Simulation summary

Ti4BN3 (Pm-3m) | r2SCAN+SOC | volume per atom 9.9 Å3/atom
tetragonal AsCa2CsRbSb (P4mm) | DFT-r2SCAN | volume per atom 39.3 Å3/atom
InAl2P2As (Cm) | DFT (LDA) | volume per atom 22.2 Å3/atom
tetragonal CoSi3Ta8 (P422) | DFT-r2SCAN | volume per atom 15.9 Å3/atom
hexagonal Pd2Sc3SiZn3 (P-62m) | PET-OMAD-S (machine-learned potential) | volume per atom 16.6 Å3/atom
tetragonal Hf2InNb (P4/mmm) | MACE-MPA-0 (machine-learned potential) | volume per atom 21.1 Å3/atom
rhombohedral O4Sc2Zn (R3m) | DFT (LDA) | volume per atom 11.8 Å3/atom
tetragonal cadmium(II) selenide (P4_2/mnm) | PBEsol+D3(BJ) | volume per atom 28.5 Å3/atom [experiment: CdSe (P63mc): volume 28.05 Å³/atom (diffraction)]
CuAu-ordered AlGaN2, at 8 GPa | PET-OMAD-S (machine-learned potential) | volume per atom 10.5 Å3/atom
cubic magnesium dioxide, ε_biax = -4.5% in the (001) plane | DFT-HSE06 | volume per atom 8.8 Å3/atom
Tl2Cu6SeS3 (Cm) | PET-OMat-S (machine-learned potential) | volume per atom 18.8 Å3/atom
Ta3Sc2Zn (P4/mmm) | DFT-PBEsol | volume per atom 18.2 Å3/atom
orthorhombic Br2LiRb (Immm), uniaxial [100] strain of +0.75% | vdW-DF2 | volume per atom 33.0 Å3/atom [experiment: unstrained Br2LiRb (Cmcm): volume 31.56 Å³/atom (diffraction)]
cubic Cu7Si (Fm-3m), uniaxial [110] strain of +1% | DFT-HSE06 | volume per atom 12.0 Å3/atom
ZnCdTe2 (P-4m2), 1 + 1 superlattice | optB88-vdW | volume per atom 32.1 Å3/atom
Al4N3P (P3m1), at 6 GPa | DFT (LDA) | volume per atom 11.8 Å3/atom
triclinic CrMo8W (P-1) | PET-OMat-S (machine-learned potential) | volume per atom 15.5 Å3/atom
akimotoite (magnesium metasilicate), uniaxial [1-100] strain of -0.75% | rigid-ion Morse (force field) | volume per atom 9.2 Å3/atom [experiment: unstrained MgSiO3 (R-3): volume 8.75 Å³/atom (diffraction)]
cubic BAs (F-43m), +1% biaxial strain in the (110) plane | DFT-r2SCAN | volume per atom 13.9 Å3/atom [experiment: unstrained BAs (F-43m): volume 13.63 Å³/atom (diffraction)]
monoclinic Be2Li3NaSTe3 (Cm) | DFT-PBEsol | volume per atom 20.7 Å3/atom
orthorhombic Cl5CsK4 (Immm) | DFT-PBEsol | volume per atom 32.7 Å3/atom
tetragonal Ag2BGaTe4 (I-4) | PBEsol+D3 | volume per atom 26.5 Å3/atom
InSb3SeTe5 (R3m) | rVV10 | volume per atom 32.7 Å3/atom
tetragonal AuHfZr2 (P4/mmm) | DFT-PBEsol | volume per atom 20.6 Å3/atom
orthorhombic InNi2PdSn2 (Imma) | DFT-PBEsol | volume per atom 17.9 Å3/atom
ScAuIn5 (P4/mmm) | BEEF-vdW | volume per atom 25.1 Å3/atom
cubic AuBa3Ca (Pm-3m) | DFT-PBEsol | volume per atom 50.4 Å3/atom
MnP-type tungsten monophosphide, ε_biax = +4.5% in the (001) plane | DFT-HSE06 | volume per atom 15.1 Å3/atom [experiment: unstrained WP (Pnma): volume 14.39 Å³/atom (diffraction)]
wurtzite AlAs (P63mc), at 3 GPa | DFT (LDA) | volume per atom 21.6 Å3/atom [experiment: AlAs (F-43m) at ambient pressure: volume 22.67 Å³/atom (diffraction)]
zinc-blende beryllium monosulfide | r2SCAN+D3(BJ)-ATM | volume per atom 14.3 Å3/atom
tetragonal AsGa4P2Sb (P-4m2) | DFT-PBEsol | volume per atom 22.7 Å3/atom
Ti2RhAl3 (P3m1) | DFT-HSE06 | volume per atom 15.9 Å3/atom